Simulation summary

intermetallic Ti2Mn2CuAl [C2/m] by r²SCAN -> formation energy -0.2 eV/atom
CsCoBr3 [P63/mmc] by r2SCAN+U -> density 4.48 g/cm³, energy above competing phases 2 meV/atom
rubidium lithium lead oxide Rb2Li14Pb3O14 [Immm] by r²SCAN -> density 4.98 g/cm³, energy above competing phases -20 meV/atom, cohesive energy 3.94 eV/atom
Ba2MnO3(OH) [P21] by r2SCAN+rVV10 -> density 5.87 g/cm³, cohesive energy 5.17 eV/atom, states at Fermi level 0.13 per eV per atom
gadolinium boride GdB12 [Fm-3m] by PBE -> net magnetic moment 0.0 μB/atom
titanium palladium antimonide Ti6PdSb2 [P-62m] by PBEsol -> density 6.69 g/cm³, states at Fermi level 0.80 per eV per atom
MnBrCl [Pmn2_1] by r2SCAN+U -> net magnetic moment 0.0 μB/atom
AgSbTeSe [R3m] by HSE06+D3 -> calculated band gap 0.0 eV
thallium chloride TlCl [P6_3/mmc] by HSE06+D3 -> net magnetic moment 0.0 μB/atom
zinc hafnium fluoride ZnHfF6 [R-3] by r²SCAN -> calculated least direct gap 7.43 eV
ScSb3F12 [Cm] by r2SCAN+D3 -> density 4.66 g/cm³, energy above competing phases 62 meV/atom
BaSi3P2S4 [P1] by r2SCAN+rVV10 -> density 3.10 g/cm³, cohesive energy 4.48 eV/atom
sodium manganese iodide Na2Mn3I8 [R-3m] by r2SCAN+U+rVV10 -> formation energy -1.0 eV/atom
magnesium selenide MgSe [P4_2/mnm] by r2SCAN+rVV10 -> volume 27 Å³/atom
iron boride FeB2 [P6/mmm] by r²SCAN -> bulk modulus 210 GPa
lutetium uranium nitride Lu3UN4 [I4/mmm] by r²SCAN -> density 12.48 g/cm³, energy above competing phases 32 meV/atom, cohesive energy 6.60 eV/atom, states at Fermi level 0.32 per eV per atom
Ti2N2BrCl [Pmmn] by r2SCAN+D3 -> net magnetic moment 0.0 μB/atom
intermetallic Cu4Zn3 [R-3m] by r²SCAN -> density 8.64 g/cm³, energy above competing phases 56 meV/atom, cohesive energy 2.90 eV/atom, states at Fermi level 0.26 per eV per atom
thallium tin fluoride TlSnF7 [R3] by optB86b-vdW -> volume 14 Å³/atom
Fe2OCl4 [C2/m] by r2SCAN+U -> calculated band gap 2.4 eV
EuHF3 [P2_1/m] by r2SCAN+U, with Eu²⁺ and U = 5 eV -> position of the lowest empty 4f level by r2SCAN+U 15.5 eV, position of the highest filled 4f level by r2SCAN+U 4.6 eV
intermetallic Cs2Hg [Fm-3m] by PBE -> density 3.68 g/cm³, energy above competing phases 10 meV/atom, cohesive energy 0.69 eV/atom, states at Fermi level 0.23 per eV per atom
potassium technetium iodide K2TcI6 [P2_1/c] by r2SCAN+rVV10 -> volume 38 Å³/atom; vs experiment: volume 38.60 Å³/atom (diffraction)
MnAsO4 [C2/c], element: Li by r2SCAN+U -> mean binding energy of Li in the voids 3.55 eV per atom, mean voltage on filling with Li 3.55 V, swelling on filling with Li 11.3 %, Li atoms taken up per formula unit 1, energy above rivals once filled with Li -7 meV per atom
Y2Mn7O10 [C2/m] by r2SCAN+U -> calculated least direct gap 2.33 eV
V2ClF3 [R-3m] by r²SCAN -> largest atomic moment 2.26 μB, magnetisation 0.00 T, lead of parallel spins over the best other order -40 meV per magnetic atom
manganese tungsten bromide Mn3W2Br12 [C2/m] by r2SCAN+U+rVV10 -> net magnetic moment 1.2 μB/atom
perovskite VCdO3 by a learned potential, harmonic, on a structure that the potential relaxed and DFT didn't -> lowest optical phonon at Γ (negative if imaginary) by a learned potential 76 cm⁻¹, highest phonon at Γ without the LO shift by a learned potential 782 cm⁻¹, lowest phonon among the waves that double the cell (negative if imaginary) by a learned potential 73 cm⁻¹, most imaginary phonon (negative, or 0 if there is none) by a learned potential 0 cm⁻¹, top of the phonon spectrum by a learned potential 782 cm⁻¹, mean phonon frequency by a learned potential 334 cm⁻¹
magnesium vanadium nitride MgV2N4 [P-3m1] by r2SCAN+rVV10 -> density 3.93 g/cm³, cohesive energy 5.35 eV/atom
intermetallic ZrNi4In [F-43m] by r²SCAN -> shear modulus 74 GPa, Young's modulus 195 GPa
strontium manganese phosphide SrMn2P2 [P-3m1] by r2SCAN+rVV10 -> calculated least direct gap 1.18 eV
strontium indium tantalum oxide Sr2InTaO6 [Fm-3m] by PBE -> formation energy -2.6 eV/atom